cubic Cs2PdF6 (space group Fm-3m), +2% uniaxial strain along [111], other dimensions held / PBEsol / computed band gap 2.3 eV
rock-salt vanadium(III) nitride (space group Fm-3m) / revPBE / computed band gap 0.0 eV [expt.: band gap 0 eV (NaCl type, a metal, no gap)]
monoclinic InAlGaP3 (space group Cm) / LDA / hole mass (harmonic mean over directions) 0.290 m_e
α-elemental gallium, -2.4% uniaxial strain along [010] / PBEsol / volume 19 Å³ per atom [expt.: unstrained Ga (Cmce): volume 19.59 Å³/atom (diffraction)]
tetragonal Ba3HfSn2O9 (space group P4/mmm) / mBJ / mean electron mass 0.33 electron masses
tetragonal KLaTi2O6 (space group P4/mmm), +1.2% biaxial strain in the (001) plane / PBEsol / lowest optical phonon at the zone centre (negative if imaginary) -125.0 cm⁻¹ / mean electronic relative permittivity 6.495 / long-wavelength refractive index (mean over directions) 2.549
trigonal Ta2VN3 (space group P-3m1), at 1.5 GPa / SevenNet-0 (machine-learned potential) (remark: doubtful: it relaxed to a cell whose proportions differ from the given one's by over 8%) / volume 10 Å³ per atom
MgCu2-type ZrV2, +1.2% biaxial strain in the (001) plane / PBEsol / volume 16 Å³ per atom [expt.: unstrained ZrV2 (Fd-3m): volume 17.09 Å³/atom (diffraction)]
tetragonal ordered Ge0.75Si0.25 (space group P-4m2), +1% uniaxial strain along [001] / rev-vdW-DF2 / volume 23 Å³ per atom
orthorhombic disilicon dinitride oxide (Si2N2O) (space group Imm2) / PBEsol / shear modulus (Hill average) 86.66 GPa / Young's modulus (Hill average) 207.7 GPa / Poisson's ratio (Hill average) 0.198 / longitudinal speed of sound in a polycrystal 9.147 km/s / transverse speed of sound in a polycrystal 5.611 km/s [expt.: Si2N2O (Cmc21): shear modulus 92 GPa (ceramic, hot-pressed), Young's modulus 220 GPa (ceramic, hot-pressed), Poisson's ratio 0.2 (ceramic, extrapolated to zero porosity, MgO additive, ultrasonic phase comparison)]
rhombohedral CuGaOSe (space group R3m), at 3 GPa / MACE-MPA-0 (machine-learned potential) / volume 16 Å³ per atom
cubic perovskite barium metatitanate / HSE06 / computed smallest direct gap 3.160 eV [expt.: band gap 3.41 eV (thermal gap from high-temperature equilibrium conductivity (above 600 C), conductivity minimum vs PO2)]
HfZrN (space group Pm), -0.75% biaxial strain in the (001) plane / PBEsol / volume 15 Å³ per atom
hexagonal Sn3Al (space group P-6m2) / PBE (remark: doubtful) / density of states within about 0.2 eV of the Fermi level 0.523 states/eV per atom / mean Fermi velocity 10.64 10⁵ m/s
orthorhombic elemental selenium (Se) (space group Pmma), +1.5% biaxial strain in the (010) plane, other dimensions held / LDA / density of states within about 0.2 eV of the Fermi level 0.526 states/eV per atom
orthorhombic silver(I) nitrite (AgNO2) (space group Imm2), -1.2% uniaxial strain along [100] / LDA / hole mass (harmonic mean over directions) 1.262 m_e / energy relative to the unstrained cell 0.143 meV/atom / uniaxial stress, positive in tension -0.340 GPa
MgCdHgTe3 (space group P3m1) / revPBE / computed smallest direct gap 0.259 eV
ZnSb (space group Pbca), on the lattice of CdSb / PBEsol / density of states within about 0.4 eV of the Fermi level 0.102 states/eV per atom
cubic Cs2TlBiI6 (space group Fm-3m) / PBE / energy of formation -1.1 eV per atom
tetragonal sodium lanthanum titanate (NaLaTi2O6) (space group I-42m), +1.5% shear strain between [110] and [001] / PBEsol (remark: doubtful: the cells may differ in a second way, such as a distortion that only some of them made, so their differences needn't come from the stated change) / hole mass (harmonic mean over directions) 1.851 m_e / energy relative to the unstrained cell 0.070 meV/atom / shear stress 1.463 GPa
hexagonal dilithium peroxide, -1.5% biaxial strain in the (0001) plane / LDA / mean electronic relative permittivity 3.221 / long-wavelength refractive index (mean over directions) 1.795 / birefringence (extraordinary less ordinary index) 0.346
tetragonal BeTeO4 (space group I-4) / PBEsol (remark: doubtful) / hole mass (harmonic mean over directions) 2.368 m_e
AlBN2 (space group P3m1) / r2SCAN (remark: doubtful: it includes the strain energy of another functional's geometry) / energy of formation -1.1 eV per atom
hexagonal MgCd2Te3 (space group P63mc) / r2SCAN / computed smallest direct gap 1.616 eV